{"formula": "kappa-Al₂O₃", "case": "shear strain of +4.5% between the [001] and [010] directions", "xc": "optB88-vdW", "calculated band gap [eV]": 4.91, "expt.": "unstrained Al2O3 (α (sapphire), R-3c): band gap = 8.8 eV"}
{"formula": "C1 N7 Ti4 V4", "sg": "Amm2", "xc": "BLYP", "remark": "doubtful", "largest spin moment on one atom [μB]": 0.763}
{"formula": "La5 O9 Y1", "sg": "R3", "case": "+2.4% (0001) biaxial strain", "xc": "PBE", "strain normal to the (0001) plane [%]": -2.882}
{"formula": "WS2", "case": "sheet, +1.5% biaxial strain in its plane", "xc": "r²SCAN", "mean distance to the nearest neighbour [Å]": 2.420, "height between the outermost atoms [Å]": 3.087, "shortest distance from W to its first shell of neighbours [Å]": 2.420, "longest distance from W to its first shell of neighbours [Å]": 2.420}
{"formula": "La1 Sc1", "sg": "P4/mmm", "case": "+1% (001) biaxial strain", "xc": "optB88-vdW", "density of states within about 0.2 eV of the Fermi level [states/eV per atom]": 1.185, "mean Fermi velocity [10⁵ m/s]": 3.809, "energy relative to the unstrained cell [meV/atom]": 0.596, "mean in-plane stress, positive in tension [GPa]": 0.240}
{"formula": "As2 Cd1 S6 Sn1", "case": "2D sheet, lattice fixed to that of CdP₂SnS₆", "xc": "optB88-vdW", "electron affinity [eV]": 4.96}
{"formula": "Mg3Sb2", "sg": "P-3m1", "xc": "LDA", "volume [Å³/atom]": 24.9, "expt.": "volume = 26.18 Å³/atom (diffraction)"}
{"formula": "In1 P1 Pt2", "sg": "Pmn2₁", "case": "uniaxial [001] strain of -1%", "xc": "PBEsol", "lattice constant a [Å]": 3.518, "lattice constant b [Å]": 6.468, "lattice constant c [Å]": 5.903, "density [g/cm³]": 13.25, "mean distance to the nearest neighbour [Å]": 2.455, "shortest distance from P to its first shell of neighbours [Å]": 2.365}
{"formula": "Li4Co3OF8", "sg": "Cm", "case": "-2% biaxial strain in the (100) plane", "xc": "r²SCAN", "net magnetic moment [μB/atom]": 0.56}
{"formula": "Li6PAs", "sg": "P-6m2", "case": "+4.5% biaxial strain in the (10-10) plane, other dimensions held", "xc": "AM05", "hole mass (harmonic mean over directions) [m_e]": 0.447, "energy relative to the unstrained cell [meV/atom]": 17.03, "mean in-plane stress, positive in tension [GPa]": 3.516}
{"formula": "Mg1 Zn7", "sg": "P6̄m2", "xc": "r²SCAN", "density of states within about 0.2 eV of the Fermi level [states/eV per atom]": 0.211}
{"formula": "K4MoPtF12", "sg": "R-3m", "xc": "r²SCAN", "largest spin moment on one atom [μB]": 1.093}
{"formula": "Se2 Sn1", "case": "2D sheet", "xc": "GLLB-SC", "calculated band gap [eV]": 1.54}
{"formula": "Li1 Ni2 S4", "sg": "Fd3̄m", "xc": "PBE", "remark": "doubtful", "density of states within about 0.4 eV of the Fermi level [states/eV per atom]": 0.525}
{"formula": "Ca1 In1 P2 Rb1", "sg": "P4̄m2", "xc": "HSE06@PBE", "calculated smallest direct gap [eV]": 1.651}
{"formula": "cuprite-type Ag2O", "sg": "Pn-3m", "xc": "HSE06", "calculated smallest direct gap [eV]": 1.283, "expt.": "band gap = 1.4 eV (direct, approximate)"}
{"formula": "Mo1 S1 Se3 Sn1", "sg": "P3m1", "xc": "LDA", "remark": "doubtful: it includes the strain energy of another functional's geometry", "formation energy [eV/atom]": -0.34}
{"formula": "F2 Mg1", "sg": "P3₁21", "xc": "PBEsol", "remark": "doubtful", "lowest optical phonon at the zone centre (negative if imaginary) [cm⁻¹]": 41.68}
{"formula": "B2 N1 P1", "sg": "P4̄m2", "xc": "PET-OMAD-S (machine-learned potential)", "lowest optical phonon at the zone centre (negative if imaginary) [cm⁻¹]": 399.1}
{"formula": "Co1 Ni3", "sg": "I4/mmm", "case": "uniaxial [001] strain of +3%", "xc": "r²SCAN", "density of states within about 0.2 eV of the Fermi level [states/eV per atom]": 1.131, "mean Fermi velocity [10⁵ m/s]": 2.904, "spin polarisation near the Fermi level [%]": -75.71, "largest spin moment on one atom [μB]": 1.943, "expt.": "unstrained Co1 Ni3 (alloy, Fm-3m): ordered moment = 1.9 μB (for Co, neutron diffuse scattering)"}
{"formula": "Ge1 Pt2 Si1", "sg": "P2₁/m", "xc": "PBE", "formation energy [eV/atom]": -0.57}
{"formula": "Ga1 In2 Sb3", "sg": "Imm2", "xc": "r²SCAN", "remark": "doubtful: so small a gap may close between the k-points", "calculated band gap [eV]": 0.07}
{"formula": "Ni1 Ti1", "sg": "P4/nmm", "case": "+3% (001) biaxial strain", "xc": "PBEsol", "volume [Å³/atom]": 13.6, "expt.": "unstrained Ni1 Ti1 (P21/m): volume = 13.69 Å³/atom (diffraction)"}
{"formula": "Co2 Ta1", "sg": "Fd3̄m", "xc": "PBEsol", "formation energy [eV/atom]": -0.26}